First-principles data

compound  symmetry  case  functional  result  experiment
monoclinic SnSiGe$_{2}$  Pm  -  GGA-PBE  a-axis length 7.249 Å; b lattice parameter 4.166 Å; c-axis length 10.21 Å; ρ$_{calc}$ 4.716 g/cc; mean distance to the closest neighbouring atom 2.517 Å  -
hexagonal Ni$_{4}$FeLa  P-6m2  (11-20) biaxial strain, ε = +1.2%  GGA-PBEsol  a-axis length 4.987 Å; c-axis length 3.962 Å; ρ$_{calc}$ 8.460 g/cc; mean distance to the closest neighbouring atom 2.508 Å; shortest bond length from Fe to its first coordination sphere 2.437 Å; longest Fe bond length in the first coordination shell 2.461 Å  -
norsethite MgBaC$_{2}$O$_{6}$  R-3m  (10-10) biaxial strain, ε = +0.75%  GGA-PBE  a-axis length 5.072 Å; c-axis length 17.00 Å; ρ$_{calc}$ 3.684 g/cc; mean distance to the closest neighbouring atom 1.542 Å; shortest bond length from Ba to its first coordination sphere 2.973 Å; longest Ba bond length in the first coordination shell 3.342 Å  unstrained MgBaC2O6 (norsethite, R32): density 3.837 g/cm³ (single crystal, natural); unstrained MgBaC2O6 (R-3m): a = 5.022, c = 16.77 Å (diffraction)
hexagonal Ge$_{2}$Sb$_{2}$Te$_{5}$  -  under uniaxial strain of -2% in the [11-20] direction  rev-vdW-DF2  a-axis length 4.266 Å; c-axis length 17.27 Å; ρ$_{calc}$ 6.339 g/cc; mean distance to the closest neighbouring atom 2.986 Å; shortest bond length from Te to its first coordination sphere 2.970 Å; longest Te bond length in the first coordination shell 3.190 Å  unstrained Ge2Sb2Te5 (HCP, P-3m1): a = 4.22, c = 17.17 Å; unstrained Ge2Sb2Te5 (trigonal, P-3m1): density 6.441 g/cm³ (X-ray density)
tetragonal MoWO$_{6}$  P4/nmm  (110) biaxial strain, ε = -0.5%  GGA-PBEsol  a-axis length 5.277 Å; c-axis length 7.938 Å; ρ$_{calc}$ 5.645 g/cc; mean distance to the closest neighbouring atom 1.803 Å; shortest bond length from W to its first coordination sphere 1.739 Å; longest W bond length in the first coordination shell 1.900 Å  -
AgCu2Au  P3m1  -  GGA-PBEsol  a-axis length 2.753 Å; c-axis length 8.727 Å; ρ$_{calc}$ 12.52 g/cc; mean distance to the closest neighbouring atom 2.587 Å; shortest bond length from Ag to its first coordination sphere 2.690 Å; longest Ag bond length in the first coordination shell 2.941 Å  -
C15 LaMg$_{2}$  -  -  r²SCAN  a-axis length 8.783 Å; ρ$_{calc}$ 3.676 g/cc; mean distance to the closest neighbouring atom 3.284 Å  a = 8.801 Å (Cu2Mg type), density 3.677 g/cm³
B2 AlNi  -  -  r²SCAN  a-axis length 2.862 Å; ρ$_{calc}$ 6.072 g/cc; mean distance to the closest neighbouring atom 2.478 Å; shortest bond length from Ni to its first coordination sphere 2.478 Å; longest Ni bond length in the first coordination shell 2.478 Å  a = 2.91 Å (β, ordered bcc), density 5.9 g/cm³ (B2, approximate)